Calculated properties

* tantalum selenide TaSe5 in Cmcm, under 4.5 GPa: LDA computed energy band gap 0.00 eV
* Ba2CaB2O6 in R-3m: GW (G0W0@PBE) computed minimum direct band gap 6.221 eV
* TiMoTaC3 in P3m1, -1% uniaxial strain along [0001]: HSE N(E) within ~0.2 eV of E_F 0.265 states/eV per atom
* Ta-Fe-Ni compound TaFeNi2 in P4/mmm: WC N(E) within ~0.2 eV of E_F 0.847 states/eV per atom, ⟨v_F⟩ 1.847 10⁵ m/s, degree of spin polarisation around E_F -83.26 %, largest on-site spin moment 1.002 μ_B
* tin copper oxide SnCu3O4 in Pc: GGA-PBEsol unit-cell parameter a 5.494 Å, lattice parameter b 6.345 Å, lattice parameter c 5.907 Å, calculated density 6.395 g/cc, average nearest-neighbor distance ⟨d_NN⟩ 1.943 Å, lattice angle β of the conventional cell 109.7 deg
* Y2Si2O7 in P21/m, +1% biaxial strain in the (001) plane: r²SCAN mean atomic volume 13.0 Å³/atom [measured: unstrained Y2Si2O7 (P21/m): volume = 12.79 Å³/atom (diffraction)]
* Rb2Ga2As2O in C2/m: HSE06+BSE optical transition energy (median) 4.267 eV
* Cu3MnSe2S2 in Cmm2: BEEF-vdW net magnetization 0.25 μB/atom
* TiNi2Al5 in Cm: r2SCAN+rVV10 mean atomic volume 13.9 Å³/atom
* silver indium selenide in R-3m: MVS computed minimum direct band gap 0.407 eV [measured: AgInSe2 (I-42d): band gap = 1.18 eV]
* PtZr2S3Se3 in R3: rev-vdW-DF2 strong-absorption onset (α = 10 μm⁻¹) 1.123 eV, spectral reflectance at 589 nm 42.55 %, refractive index at a wavelength of 589 nm 3.548, extinction coefficient κ (λ = 589 nm) 2.005, refractive index at a wavelength of 193 nm 1.796, extinction coefficient κ (λ = 193 nm) 1.777
* V-Ru-Ga compound V3Ru3Ga2 in R3m: PET-MAD-S 1.6 (machine-learned potential) mean atomic volume 13.5 Å³/atom
* Cs2La2TeSe3 in P3m1: GGA-PBEsol lowest zone-center optical phonon frequency (negative if imaginary) 29.57 cm-1
* famatinite-type In3GaAs4 in I-42m, -1.5% uniaxial strain along [001]: CAM-B3LYP computed minimum direct band gap 2.569 eV [measured: unstrained In0.75Ga0.25As (alloy, F-43m): band gap = 0.57 eV (12 K, band-to-band photoluminescence peak)]
* C40H60N2O6 in P-1, under 1 GPa: PET-OMAD-S+D3(BJ) (machine-learned potential) lowest zone-center optical phonon frequency (negative if imaginary) 49.29 cm-1
* SnClI in Pnma: r2SCAN+rVV10 (remark: doubtful) harmonic mean of the directional hole effective masses 0.642 mₑ